Calculated properties

Within GGA-PBE, cubic LiGdPdGe in F-43m is found to have a magnetic moment per atom of 0.00 Bohr magnetons per atom.
Li3FeS4 in I-42m was studied in GGA-PBE, where its crystal density equals 2.14 g/cm3, its formation energy with respect to competing phases equals 240 meV per atom, its E_coh per atom equals 3.47 eV per atom and its D(E_F) equals 0.41 per eV per atom.
tetragonal VW4SiB2 in I4/mcm was studied in r²SCAN, where its magnetic moment per atom equals 0.00 Bohr magnetons per atom.
monoclinic Hg2TeBr3 in C2/m was studied in r2SCAN+rVV10, where its ΔH_f equals -0.38 eV per atom.
In experiments on MnSi (P213), the bulk modulus is 164 GPa. Within GGA-PBE, B20 manganese silicide in P2_13 is found to have a bulk modulus of 210 GPa.
Within GGA-PBE, tetragonal Ag2Mn3F12 in P-4m2 is found to have a largest local moment of 3.69 μB, a saturation magnetic polarisation J_s of 0.52 T, an abs(P(E_F)) of 100 % and a lowest energy among non-FM spin configurations, referenced to FM of 32 meV per magnetic atom.
Within GGA-PBE, rhombohedral Cs3AcI6 in R-3c is found to have a magnetic moment per atom of 0.00 Bohr magnetons per atom.
Within r²SCAN, cubic magnesium diazide in Fd-3m is found to have a ΔH_f of 0.09 eV per atom.
Within r²SCAN, monoclinic Ba7PdZn in C2/m is found to have an average volume per atom of 50.9 Å³ per atom.
NH4SiBr3 in R3c was studied in r2SCAN+D4, where its ΔH_f equals -0.53 eV per atom.
Within r²SCAN, tetragonal Nb2FeB2 in P4/mbm is found to have a magnetic moment per atom of 0.00 Bohr magnetons per atom.
hexagonal LiFe6Zn2Ge4 in P6/mmm was studied in r²SCAN (remark: the magnetic order is undecided), where its largest local moment equals 2.46 μB, its saturation magnetic polarisation J_s equals 0.00 T, its abs(P(E_F)) equals 0.0 % and its lowest energy among non-FM spin configurations, referenced to FM equals -2.9 meV per magnetic atom.
Within r²SCAN, ZnW3N5 in Cm is found to have a magnetic moment per atom of 0.00 Bohr magnetons per atom.
Y2Mn6O9 in P-31m was studied in r2SCAN+U, where its largest local moment equals 4.20 μB, its saturation magnetic polarisation J_s equals 0.00 T and its lowest energy among non-FM spin configurations, referenced to FM equals -37 meV per magnetic atom.
Within r2SCAN+rVV10, orthorhombic RbTiCl4 in Cmcm is found to have a ΔH_f of -2.08 eV per atom.
In the lab, CsCrI3 (β, Pbcn) shows an ordered moment of 3.16 μB (for Cr, 1.2 K, neutron diffraction). Within r²SCAN, α-caesium chromium triiodide is found to have a largest local moment of 3.78 μB, a saturation magnetic polarisation J_s of 0.23 T, an abs(P(E_F)) of 100 % and a lowest energy among non-FM spin configurations, referenced to FM of 10 meV per magnetic atom.
Within r2SCAN+rVV10, Ni3Pb2S2 in R-3m is found to have a ΔH_f of -0.39 eV per atom.
tetragonal BeB2C2 in P-4m2 was studied in GGA-PBE, where its ΔH_f equals 0.05 eV per atom.
orthorhombic NiCoSe2 in Pmma was studied in r²SCAN, where its largest local moment equals 2.16 μB, its saturation magnetic polarisation J_s equals 0.14 T and its abs(P(E_F)) equals 10 %.
CsFeF4 in P4/mmm was studied in r2SCAN+U, where its ΔH_f equals -2.84 eV per atom.
Cs2Ti2O5 in C2/m was studied in HSEsol, where its theoretical minimum direct energy gap equals 5.26 eV, its crystal density equals 4.70 g/cm3 and its formation energy with respect to competing phases equals -15 meV per atom.
Measurements on CsFeO2 (Pbca) find an ordered moment of 3.9 μB (for Fe, neutron powder diffraction). Within r2SCAN+U, hexagonal CsFeO2 in P6_3mc is found to have a largest local moment of 3.67 μB, a saturation magnetic polarisation J_s of 0.00 T and a lowest energy among non-FM spin configurations, referenced to FM of -364 meV per magnetic atom.
Within GGA-PBE, cubic AcTe in Pm-3m is found to have an average volume per atom of 33.7 Å³ per atom.
Within HSE, orthorhombic CGSe in C222 is found to have a magnetic moment per atom of 0.00 Bohr magnetons per atom.
monoclinic Na3Cu2SbO6 in C2/m was studied in r²SCAN, where its largest local moment equals 0.66 μB and its saturation magnetic polarisation J_s equals 0.00 T.
cubic MgTiOsSn in F-43m was studied in HSE, where its theoretical minimum direct energy gap equals 1.20 eV.
Within r2SCAN+rVV10, monoclinic SrSbAs in P2_1/m is found to have an average volume per atom of 28.6 Å³ per atom.
Within r2SCAN+U, Lu2CoGaO6 in P21/c is found to have a magnetic moment per atom of 0.00 Bohr magnetons per atom.
Within PBE0, orthorhombic rubidium fluoroberyllate in Pnma is found to have a ΔH_f of -3.19 eV per atom.
triclinic Cu2ZnTcO6 in P-1 was studied in r²SCAN, where its largest local moment equals 0.59 μB and its lowest energy among non-FM spin configurations, referenced to FM equals -1 meV per magnetic atom.
monoclinic Rb2Cd2O3 in P2_1/c was studied in r2SCAN+rVV10, where its magnetic moment per atom equals 0.00 Bohr magnetons per atom.
Within r2SCAN+rVV10, tetragonal CsCoO2 in I-42d is found to have a largest altermagnetic splitting between spin-up and spin-down bands of 0.02 eV, an average AM spin splitting of 0.004 eV and an energy by which the lowest altermagnetic ordering is favored over its best non-AM competitor of 112.6 meV per magnetic atom.